MS2 run on WMoS2Se2 in P-6m2, under +1.5% of biaxial strain in the (0001) plane (on the ordered crystal's own axes) finished: calculated largest energy gap near the Fermi level = 0.255 eV, calculated occupied-unoccupied gap = 0.255 eV; vs experimental value: WMoS2Se2 (alloy, P63/mmc): optical gap = 1.74 eV (nanostructure, UV-Vis absorbance)
GGA-PBE run on (11-20) InAlPAs surface in R3m, t_film = 8.2 Å finished: IP = 5.31 eV
GGA-PBE run on CoCu intermetallic, (11-20) surface slab, ~7 Å thick finished: magnetic moment per atom = 0.81 μB per atom
PET-OMat-S (machine-learned potential) run on In3Ga4P5As2 in Cm finished: bulk modulus = 62 GPa
r²SCAN run on strontium gold selenide SrAu2Se4 in I41/a, neutral H at an interstitial site, 28-atom supercell, referenced to the pure elements (remark: doubtful: it includes the strain energy of another functional's geometry) finished: energy of formation = 0.91 eV
rev-vdW-DF2 run on In2GaSeS3 in P3m1, 2D slab, 1L nanosheet (remark: doubtful) finished: work function Φ = 4.68 eV
BLYP run on (100) LiGaSSe surface in Pmn21, t_film = 9.7 Å finished: calculated energy band gap = 1.94 eV
GGA-PBEsol run on TaC (tantalum monocarbide), (001) surface slab, approx. thickness 9 Å, Zr instead of the outermost Ta finished: DOS within ~0.2 eV of EF = 0.245 states/eV per atom
r²SCAN run on α-ZrSi in Pnma, Nb substituting for Zr, under -0.75% of biaxial strain in the (010) plane, 25% Nb finished: DOS within ~0.4 eV of EF = 0.369 states/eV per atom
GGA-PBEsol run on MgZnHF3 in Cmcm finished: lowest Γ-point phonon frequency excluding acoustic modes (imaginary reported as negative) = 83.61 1/cm, orientationally averaged electronic relative permittivity εr,∞ = 2.609, zero-frequency electronic refractive index (directional average) = 1.615
r2SCAN+D3(BJ) run on Hf2SSe3 in P-3m1, sheet, 1 layer finished: formation energy from the elements = -1.56 eV/atom
PET-MAD-S 1.6 (machine-learned potential) run on TaNbO5 in P2/m, Hf substituting for Ta, 1 in 4 finished: substitution energy E_sub = 0.14 eV
PET-OMAD-S (machine-learned potential) run on Bi2Sb2SeTe5 in Cm finished: lowest Γ-point phonon frequency excluding acoustic modes (imaginary reported as negative) = 31.88 1/cm
GGA-PBEsol run on InGaMgO4 in R3m finished: volume per atom = 11.7 A^3/atom
r²SCAN run on magnesium cadmium oxide MgCdO2 in Pm finished: formation energy from the elements = -2.00 eV/atom
PBE+D3(BJ) run on niobium tungsten selenide NbWSe4 in Cm finished: unit cell dimension a = 12.60 Å, lattice constant b = 3.357 Å, c lattice constant = 5.815 Å, mass density = 8.103 g cm⁻³, average distance from each atom to its closest neighbor = 2.545 Å, conventional unit cell angle β = 98.95 degrees